Computed values

Within LDA, Hg<sub>2</sub>Ge<sub>2</sub>P<sub>3</sub>Bi (#5) is found to have a cell volume per atom of 24.0 Å3/atom. Within HSE06, LaNiBi2 (P4/nmm) is found to have a cell volume per atom of 26.0 Å3/atom. Pt<sub>2</sub>CuAl (#123) was studied in HISS, where its cell volume per atom equals 13.7 Å3/atom. MgCd2Sn2Se5 (R3m) was studied in HSE06, where its cell volume per atom equals 24.2 Å3/atom. Nb<sub>2</sub>MoAu (#225) was studied in MACE-MPA-0 (machine-learned potential), where its cell volume per atom equals 17.4 Å3/atom. RuSi (#129) was studied in LDA, where its cell volume per atom equals 12.9 Å3/atom. MgAl<sub>2</sub>Te<sub>4</sub> (#111) was studied in PBEsol, where its cell volume per atom equals 31.6 Å3/atom. Within PBEsol, K<sub>2</sub>CaSn<sub>2</sub>S<sub>4</sub> (#12) (+3.6% biaxial strain parallel to (100)) is found to have a cell volume per atom of 30.6 Å3/atom. Within PET-OMat-S+D3(BJ) (machine-learned potential), Mg<sub>2</sub>AgInSe<sub>4</sub> (#121) (under 3 GPa pressure) is found to have a cell volume per atom of 25.3 Å3/atom. Within revTPSS, Co<sub>3</sub>Ni (#221) (under 4.5 GPa pressure) is found to have a cell volume per atom of 10.2 Å3/atom. BaY<sub>2</sub>O<sub>4</sub> (#63) was studied in MACE-MPA-0 (machine-learned potential), where its cell volume per atom equals 16.3 Å3/atom. AlBP<sub>2</sub> (#31) was studied in PET-OMat-S (machine-learned potential), where its cell volume per atom equals 15.9 Å3/atom. Within MACE-MPA-0 (machine-learned potential), NiAs-type MgSe (P63/mmc) is found to have a cell volume per atom of 21.1 Å3/atom. Within rVV10, MoTeS4 (P2/m) (remark: doubtful: it relaxed to a cell whose proportions differ from the given one's by over 8%) is found to have a cell volume per atom of 22.6 Å3/atom. Ag<sub>2</sub>BiAsO<sub>6</sub> (#5) (+2.4% uniaxial strain parallel to [100]) was studied in PBEsol, where its cell volume per atom equals 13.6 Å3/atom. Within r2SCAN, Sr5CaAg4Li2 (C2/m) is found to have a cell volume per atom of 30.8 Å3/atom. Experiment gives K3Ag3As2 (R-3m) a volume of 27.64 Å³/atom (diffraction). Within LDA, K<sub>3</sub>Ag<sub>3</sub>As<sub>2</sub> (#166) is found to have a cell volume per atom of 25.3 Å3/atom. Co<sub>3</sub>Si (#194) (-1.2% uniaxial strain parallel to [0001]) was studied in PBEsol, where its cell volume per atom equals 10.0 Å3/atom. Within BEEF-vdW, ZrRuNiMg (F-43m) is found to have a cell volume per atom of 16.0 Å3/atom. As measured, NaAlSi (P4/nmm) has a volume of 21.03 Å³/atom (diffraction). NaAlSi (#194) was studied in vdW-DF3-opt2, where its cell volume per atom equals 23.1 Å3/atom. LaMo<sub>2</sub>Sn<sub>2</sub>C (#123) was studied in HSE06, where its cell volume per atom equals 19.1 Å3/atom. Ca<sub>3</sub>InO (#221) (under 2 GPa pressure) was studied in WC, where its cell volume per atom equals 21.6 Å3/atom. V<sub>4</sub>CoAg (#123) was studied in r2SCAN+rVV10, where its cell volume per atom equals 13.2 Å3/atom. Within EAM (force field), W<sub>2</sub>NiAl<sub>3</sub> (#166) (-3% uniaxial strain parallel to [0001]) (remark: doubtful: it relaxed to a cell whose proportions differ from the given one's by over 8%) is found to have a cell volume per atom of 15.1 Å3/atom. Within r2SCAN, Al<sub>2</sub>CS (#122) is found to have a cell volume per atom of 15.2 Å3/atom. Within HSE06, Ti2VSi2 (P4/mbm) is found to have a cell volume per atom of 14.2 Å3/atom. Zn2PbO4 (Fd-3m) was studied in SevenNet-0 (machine-learned potential), where its cell volume per atom equals 12.8 Å3/atom. Within HISS, Ca3Zn2Ga (P4/mmm) (+0.5% biaxial strain in the (100) plane) is found to have a cell volume per atom of 25.5 Å3/atom. As measured, Sc2O2S (P63/mmc) has a volume of 13.43 Å³/atom (diffraction). Within WC, Sc<sub>2</sub>O<sub>2</sub>S (#164) is found to have a cell volume per atom of 13.3 Å3/atom. LaNb<sub>2</sub>Al<sub>4</sub> (#139) was studied in HSE06, where its cell volume per atom equals 19.4 Å3/atom. CaSnTe<sub>2</sub> (#123) was studied in r2SCAN, where its cell volume per atom equals 32.5 Å3/atom. Within r2SCAN, HfS<sub>2</sub> (#29) is found to have a cell volume per atom of 19.8 Å3/atom.